Computed values

We ran DFT-r2SCAN on InBPAs [Pmn2_1, no. 31] and found that its crystallographic density Dx is 5.072 g/cm³, its mean NN distance is 2.131 Å, its lattice parameter along the a axis is 3.719 Å, its lattice constant b is 7.625 Å, its unit-cell parameter c is 5.346 Å and its average distance from the B site to its 4 nearest neighbors is 2.122 Å.
When C6H6N4O2 [P-1, no. 2] (-2% biaxial strain in the (100) plane) is calculated with r²SCAN+D3(BJ), the atomic volume is 8.8 Å³/atom. When unstrained C6H6N4O2 (P-1) is measured, the volume is 9.31 Å³/atom (153 K, diffraction).
We ran DFT-PBEsol on SrY2S3 [P-3m1] (started as P-3m1 (form 1)) and found that its heat of formation is -2.14 eV/atom.
When BaZrS3 (barium zirconium sulfide) [I4/mcm, no. 140] is calculated with WC, the calculated lowest direct bandgap is 0.995 eV. Experiment gives BaZrS3 (perovskite, Pnma) a band gap of 1.73 eV (direct, UV-Vis and photoluminescence).
When stannite HgCu2SiTe4 (at 1 GPa) is calculated with DFT-r2SCAN, the atomic volume is 27.5 Å³/atom.
When Hg2MgTe3 [P-3m1, no. 164] is calculated with mBEEF, the electronic density of states near the Fermi level (within about 0.2 eV) is 0.522 states/eV per atom.
When LaNiO3 [R-3c] is calculated with DFT-HSE06, the atomic volume is 11.0 Å³/atom. Experimentally, it has a volume of 11.25 Å³/atom (diffraction).
When PdIrZr4P2 [Pm, no. 6] is calculated with PET-OMat-S (machine-learned potential), the atomic volume is 18.3 Å³/atom.
We ran DD-RSH-CAM on alpha-tin monoselenide [Pnma, no. 62] and found that its onset energy of strong light absorption (abs. coeff. 10/μm) is 1.619 eV, its reflectivity at 589 nm is 47.52 %, its optical constant n at 589 nm is 4.911, its 589 nm extinction coefficient is 1.577, its optical constant n at 193 nm is 1.010 and its 193 nm extinction coefficient is 2.334. Experimentally, it has a refractive index of 3.8 (at 589 nm).
When AgPd5 [C2/m, no. 12] (-1% biaxial strain in the (001) plane) is calculated with DFT-HSE06, the calculated bandgap is 0.00 eV.
We ran DFT-PBEsol on Bi2Ti3ScP2 [P-3m1, no. 164] (P3m1 order with 2% unlike pairs) and found that its VRH shear modulus G is 48.99 GPa, its VRH Young's modulus is 127.0 GPa, its max. Γ phonon freq. (computed cell) is 417.7 cm⁻¹, its νH is 0.296, its isotropic aggregate VP is 4.819 km s⁻¹ and its S-wave velocity of the polycrystalline material is 2.595 km s⁻¹.
When Rn [P6_3/mmc, no. 194] is calculated with RS-DDH, the calculated lowest direct bandgap is 8.065 eV.
When Rb2GeClBr5 [I4mm, no. 107] (+2.4% biaxial strain in the (001) plane) is calculated with DFT-r2SCAN, the electron effective mass is 0.42 m0.
When H8TiN2F6 [P-3m1, no. 164] (at 3 GPa) is calculated with rev-vdW-DF2, the median ħω of optical transitions is 10.76 eV.
When ZrNb2S4Te2 [P-3m1, no. 164] is calculated with rev-vdW-DF2, the atomic volume is 22.4 Å³/atom.
When InGaCl6 [C2] is calculated with DFT (LDA) (remark: without LO-TO splitting), the highest-frequency Γ mode without LO–TO splitting is 303 cm⁻¹.
We ran DFT-r2SCAN on Zn2IrMgO6 [R3, no. 146] (at 15 GPa) and found that its electronic density of states near the Fermi level (within about 0.2 eV) is 0.586 states/eV per atom.
When RbMgAgTe2 [Cmme] is calculated with PET-MAD-S 1.6 (machine-learned potential), the bulk elastic modulus is 17 GPa.
When NbYSe4 [I4_1/a, no. 88] (at 4 GPa) is calculated with DFT-HSE06, the calculated bandgap is 1.06 eV.
When delafossite YCuO2 [R-3m] (+3% biaxial strain in the (0001) plane) is calculated with DFT-HSE06, the electron effective mass is 0.67 m0.
When TaCo2 [Cmmm] is calculated with v2-sregTM, the electronic density of states near the Fermi level (within about 0.2 eV) is 0.541 states/eV per atom.
When SrSbS4 [P-1, no. 2] (+3% biaxial strain in the (001) plane, other dimensions held) is calculated with DFT (LDA), the electron effective mass is 0.54 m0.
We ran DFT-r2SCAN on GaCo2V [Pm-3m, no. 221] and found that its net spin moment is 0.50 μB/atom. Experimentally, GaCo2V (L2_1 cubic full Heusler, Fm-3m) has a saturation moment per atom of 0.4825 μB (0 K, vibrating sample magnetometry).
We ran DFT-HSE06 on Co2Mg2Si [P4/mbm, no. 127] (on the lattice of Mg2Co2Ge) and found that its calculated bandgap is 0.00 eV.
When C3H6N10O3 [P1, no. 1] is calculated with r²SCAN+D3(BJ) (remark: doubtful), the electron effective mass is 6.09 m0.
When Co2PdGeSi2 [P4/mmm] is calculated with MACE-MPA-0 (machine-learned potential) (remark: doubtful: it relaxed to a cell whose proportions differ from the given one's by over 8%), the C11 is 292.2 GPa, the C12 is 149.9 GPa, the C13 is 164.7 GPa, the C33 is 263.7 GPa and the C44 is -9.18 GPa.
We ran DFT-r2SCAN on Na2ThP2 [P-3m1] and found that its calculated lowest direct bandgap is 1.956 eV.
When PbGe4SiN8 [I-4, no. 82] (-0.8% uniaxial strain along [001]) is calculated with DFT-r2SCAN, the E(ε) − E(0) is 0.391 meV/atom and the longitudinal stress in uniaxial tension (+) or compression (−) is -1.200 GPa.
When SnAg2BaSe3Te [P1, no. 1] (-2% biaxial strain in the (001) plane) is calculated with DFT (LDA), the atomic volume is 26.7 Å³/atom.
When C4H12F4O2S2Pb2 [P-1, no. 2] (at 4.5 GPa) is calculated with rVV10, the atomic volume is 9.7 Å³/atom.
We ran rev-vdW-DF2 on SnAg2Cl6 [R-3, no. 148] and found that its C33 is 24.67 GPa, its C44 is 7.05 GPa, its νH is 0.295, its isotropic aggregate VP is 2.719 km s⁻¹, its S-wave velocity of the polycrystalline material is 1.466 km s⁻¹ and its θD from elastic constants is 168.5 K.
We ran DFT-r2SCAN on ordered Mg0.6Zn0.4Se0.2Te0.1S0.7 [Pm, no. 6] and found that its electron effective mass is 0.22 m0.